- InMgAsTe (P-3m1): r2SCAN+rVV10 shear modulus G 14 GPa, tensile modulus 38 GPa
- Mn3FeOs4 (P4/mmm), (112) surface, slab: large: DFT (r2SCAN) r²SCAN ΔE_ads(N) -1.37 eV, r²SCAN ΔE_ads(O) -0.89 eV, r2SCAN adsorption energy of N relative to that of O -0.48 eV
- gallium mononitride (GaN) (P4/nmm), (001) surface: r2SCAN+rVV10 (remark: a learned potential puts a cut that couldn't be used 0.05 J/m² lower; the crystal distorts in a learned potential) CBM depth below vacuum (semi-local functional) 5.06 eV, depth of the valence band maximum below the vacuum level in semilocal DFT 6.28 eV; vs experiment: GaN (P63mc): electron affinity = 4.11 eV (n-type), ionisation energy = 7.5 eV (p-type; sum of electron affinity and band gap)
- Ac2Al9 (I4/mmm): DFT (r2SCAN) formation energy -0.30 eV per atom
- Al2TaTi2C2 (R-3m): DFT (r2SCAN) cell volume per atom 13.7 Å^3/atom
- zinc chromite (ZnCr2O4) (Fd-3m): DFT (r2SCAN) computed lowest direct bandgap 2.64 eV
- Cu2SiSe3 (Cc): DFT (r2SCAN) formation energy -0.35 eV per atom
- Al7C3N3 (P63mc): hybrid DFT (HSE06) computed lowest direct bandgap 2.13 eV
- CuBiBr4 (I41/a), (100) surface: DFT (r2SCAN) surface energy γ 0.13 J/m2
- NiMg4O5 (Fdd2): DFT (r2SCAN) (remark: the magnetic order is undecided) magnetic moment 0.20 μB/atom
- cubic perovskite barium lithium fluoride: hybrid DFT (HSE06) computed band gap E_g 8.75 eV; vs experiment: optical gap = 10.08 eV (single crystal, VUV absorption edge)
- Fe4AsP3 (Pm), (011) surface: DFT (r2SCAN) E_ad (intact H2, r2SCAN) -0.15 eV